Formula  Symmetry  System  Functional  Mean atomic volume [Å3/atom]  experimental value
scrutinyite-type stannic oxide  -  -  rigid-ion Morse (force field)  11.8  SnO2 (P42/mnm): volume 11.91 Å³/atom (diffraction)
4H-carborundum  -  -  SCAN  10.3  SiC (R3m): volume 10.36 Å³/atom (diffraction)
orthorhombic strontium calcium tin oxide SrCaSn₂O₆  Imm2, #44  -  DFT (PBE)  13.7  -
tetragonal calcium titanium oxide  -  -  DFT (PBE)  11.5  volume 11.76 Å³/atom (298 K, diffraction)
La2RuTiO6  Fm-3m  at 5 GPa  DFT-LDA  11.4  -
PbSO3  P21/m  -  DFT (PBEsol)  14.5  volume 14.77 Å³/atom (diffraction)
cubic magnesium hafnium nitride Mg₄HfN₄  P4̄3m, #215  -  TPSS  13.2  -
RuCo2NiSi8  P4/mmm  -  SevenNet-l3i5 (machine-learned potential)  13.5  -
tetragonal BiVO₄ (bismuth orthovanadate)  I4̄m2, #119  at 5 GPa  TPSS  14.0  BiVO4 (Pbcn) at ambient pressure: volume 13.51 Å³/atom (diffraction)
Cu (copper)  -  -  optB86b-vdW  11.7  volume 11.49 Å³/atom (180 K, diffraction)
trigonal magnesium zinc oxide MgZnO₂  P3m1, #156  -1% biaxial strain in the (10-10) plane  PET-OMAD-S+D3(BJ) (machine-learned potential)  11.5  -
cubic S (sulphur)  Pm3̄m, #221  -  CHGNet 0.3.0 (machine-learned potential)  16.8  S (Fddd): volume 26.15 Å³/atom (293 K, diffraction)
Sc3InN4  Cmmm  -  PET-MAD-S 1.6 (machine-learned potential)  11.7  -
α-SnO  P4/nmm  +1.6% biaxial strain in the (001) plane  revPBE+D3(BJ)  17.9  unstrained SnO (P4/nmm): volume 18.13 Å³/atom (296 K, diffraction)
monoclinic tantalum niobium nitride TaNbN₂  P2/m, #10  at 6 GPa  DFT-LDA  10.2  -
Zr2GeSiO8  I-4  -  rigid-ion Morse (force field)  10.2  -